compound  space group  case  functional  remark  calculated band gap [eV]  measured
Ba2CrMnO6  P-3m1  under biaxial strain of +1% in the (0001) plane  PBE  -  0.0  -
ScGaAl2N4  P-42m  -  HSE06  -  4.3  -
HfMn6Sn6  P6/mmm  non-spin-polarized  LDA  -  0.0  -
BaPbTi2O6  R3m  -  PBEsol  -  2.4  -
HfTiO4  C2/m  -  PBE  -  2.7  HfTiO4 (orthorhombic, Pbcn): optical gap 3.42 eV (film, annealed, indirect allowed transition, XPS Hf:Ti 0.38:0.62, optical absorption)
CaHBr  P63/mmc  -  PBE0@PBE  -  5.2  -
BaPb3S2Se2  R-3m  -  PBEsol  -  0.7  -
Li6NiCl8  Fm-3m  -  LDA  doubtful  0.7  -
NaBiF2Br2  P4mm  -  r²SCAN  -  1.9  -
h-BN  P63/mmc  +3% biaxial strain in the (0001) plane  GW (G0W0 from PBE)  -  4.8  unstrained BN (hexagonal, P63/mmc): band gap 6.4 eV (approximate)
Ca2TiSnO6  P4/mmm  -  r²SCAN  -  2.2  -
LaCuOSe  P4/nmm  -  HSE06  -  2.7  band gap 2.8 eV (powder, diffuse reflectance absorption edge)
LaYAl2O6  P4/mmm  -  PBE  -  3.1  -
PtHg  P4/mmm  -  PBE  -  0.0  -
In4TeSe2S  Fmm2  (001) plane strained biaxially by -3%, remaining dimensions unchanged  PBE  -  0.0  -
Zr3HfO8  P4/mmm  -  LDA  -  3.4  -
HfZr3C2N2  Cm  (001) plane strained biaxially by -4.5%, remaining dimensions unchanged  LDA  -  0.0  -
TlSe  F-43m  -  LDA (VWN)  -  0.0  TlSe (I4/mcm): band gap 0.74 eV (298 K)
ScAlO3  R32  +2.4% uniaxial deformation along [0001], cell otherwise fixed  PBE  -  4.4  -
CuInClBr  Amm2  -  optB88-vdW  -  0.0  -
Zr3Ga2  P4/mbm  cell parameters taken from Nb3Ga2  PBE  -  0.0  -
Mg2Sc  P6_3/mmc  -  TPSS  -  0.0  -
Ga3AlP2As2  P-4m2  -  PBEsol0  -  2.6  -
Sc2GeSb2Se7  P-3m1  under biaxial strain of +0.75% in the (0001) plane  HSE06  -  0.7  -